Computed values

Crystal & Symmetry & System & Method & Mean atomic volume [Å³/atom] & lab value \\
\hline
wurtzite gallium(III) arsenide & P6$_3$mc, no. 186 & - & r²SCAN & 22.8 & GaAs (F-43m): volume = 22.59 Å³/atom (diffraction) \\
Ge$_3$O$_8$Sn & Immm, no. 71 & +2.4% [010] uniaxial strain & rigid-ion Morse (force field) & 10.2 & - \\